{"compound": "Cu2PbS2", "space_group": "No. 139", "method": "rSCAN", "cell volume per atom [Å^3/atom]": 17.9}
{"compound": "NbNaSe3", "space_group": "No. 161", "method": "MACE-MPA-0+D3(BJ) (machine-learned potential)", "cell volume per atom [Å^3/atom]": 24.0}
{"compound": "GeSi2O6", "space_group": "C2", "method": "LDA", "cell volume per atom [Å^3/atom]": 12.1}
{"compound": "chalcopyrite SnMgAs2", "method": "r2SCAN+D3(BJ)", "cell volume per atom [Å^3/atom]": 27.2}
{"compound": "TaSi5C6", "space_group": "No. 156", "system": "(0001)-plane biaxial strain: +3%", "method": "GFN1-xTB (tight binding)", "cell volume per atom [Å^3/atom]": 12.3}
{"compound": "LaTaO4 (lanthanum tantalate)", "space_group": "No. 13", "method": "MACE-MPA-0 (machine-learned potential)", "cell volume per atom [Å^3/atom]": 14.1, "experiment": "LaTaO4 (Cmc21): volume = 13.72 Å³/atom (diffraction)"}
{"compound": "InAlGa6P8", "space_group": "No. 6", "system": "uniaxial strain ε = +1.6% along [010]", "method": "GFN1-xTB (tight binding)", "cell volume per atom [Å^3/atom]": 22.8}
{"compound": "Al2Se2Te", "space_group": "No. 166", "method": "vdW-DF", "cell volume per atom [Å^3/atom]": 26.0}
{"compound": "Ca2SrF6", "space_group": "No. 139", "system": "uniaxial strain ε = +1.5% along [100]", "method": "PET-OMAD-S (machine-learned potential)", "cell volume per atom [Å^3/atom]": 14.2}
{"compound": "Sn3SiO8", "space_group": "No. 148", "system": "uniaxial strain ε = +2% along [11-20]", "method": "MACE-MPA-0 (machine-learned potential)", "cell volume per atom [Å^3/atom]": 10.5}
{"compound": "LiInO2 (lithium indium oxide)", "space_group": "No. 141", "system": "(001)-plane biaxial strain: +2.4%", "method": "LDA", "cell volume per atom [Å^3/atom]": 10.9}
{"compound": "cubic gallium antimonide", "method": "PBEsol", "cell volume per atom [Å^3/atom]": 28.5}
{"compound": "Sc5GaN6", "space_group": "No. 38", "method": "r2SCAN", "cell volume per atom [Å^3/atom]": 13.1}
{"compound": "Ga2NP", "space_group": "P3m1", "method": "PBEsol", "cell volume per atom [Å^3/atom]": 15.5}
{"compound": "Tm3Mn2C6", "space_group": "P63/m", "method": "PBE", "cell volume per atom [Å^3/atom]": 12.4}
{"compound": "Nb5TaN6", "space_group": "No. 12", "system": "(001)-plane biaxial strain: -2%", "method": "PET-MAD-S 1.6 (machine-learned potential)", "cell volume per atom [Å^3/atom]": 10.5}
{"compound": "Sn2SiGeS4Se4", "space_group": "No. 5", "method": "r2SCAN", "cell volume per atom [Å^3/atom]": 28.0}
{"compound": "Bi2InAg", "space_group": "No. 71", "method": "PET-OMAD-S (machine-learned potential)", "cell volume per atom [Å^3/atom]": 26.9}
{"compound": "Ta2HfC3", "space_group": "No. 164", "method": "rev-vdW-DF2", "cell volume per atom [Å^3/atom]": 11.4}
{"compound": "Pb2STe", "space_group": "C2", "method": "PBEsol", "cell volume per atom [Å^3/atom]": 29.5}
{"compound": "Mn2Cs3O2F7", "space_group": "No. 15", "method": "PBE+U", "cell volume per atom [Å^3/atom]": 19.6}
{"compound": "SnZnO2", "space_group": "No. 129", "method": "rev-vdW-DF2", "remark": "doubtful", "cell volume per atom [Å^3/atom]": 15.1}
{"compound": "TiMnLa2O6", "space_group": "No. 225", "method": "MACE-MPA-0 (machine-learned potential)", "cell volume per atom [Å^3/atom]": 12.8}
{"compound": "Al8WTaTi2", "space_group": "No. 44", "system": "uniaxial strain ε = -0.75% along [100]", "method": "PET-OMat-S (machine-learned potential)", "cell volume per atom [Å^3/atom]": 15.7}
{"compound": "Pt2MoTaSe8", "space_group": "No. 187", "method": "r2SCAN+rVV10", "cell volume per atom [Å^3/atom]": 21.6}
{"compound": "CsB2C6", "space_group": "No. 38", "system": "uniaxial strain ε = +0.8% along [010]", "method": "PBE", "cell volume per atom [Å^3/atom]": 15.7}
{"compound": "TiZrCa2O6", "space_group": "No. 123", "method": "AM05", "remark": "doubtful", "cell volume per atom [Å^3/atom]": 12.6}
{"compound": "GaInAsSb", "space_group": "Pmm2", "system": "-1% uniaxial strain along [010]", "method": "PBE", "cell volume per atom [Å^3/atom]": 29.7}
{"compound": "montroydite (mercury oxide)", "space_group": "No. 62", "method": "r2SCAN+D3(BJ)", "cell volume per atom [Å^3/atom]": 16.2, "experiment": "volume = 16.07 Å³/atom (diffraction)"}
{"compound": "face-centered cubic palladium", "method": "vdW-DF-cx", "cell volume per atom [Å^3/atom]": 14.7, "experiment": "volume = 14.75 Å³/atom (diffraction)"}
{"compound": "cubic sodium selenoantimonate", "system": "(001)-plane biaxial strain: -1%", "method": "MACE-MPA-0 (machine-learned potential)", "cell volume per atom [Å^3/atom]": 27.0, "experiment": "unstrained Na3SbSe4 (I-43m): volume = 26.38 Å³/atom (diffraction)"}
{"compound": "W2CO", "space_group": "Cc", "system": "at 6 GPa", "method": "r2SCAN", "cell volume per atom [Å^3/atom]": 10.4}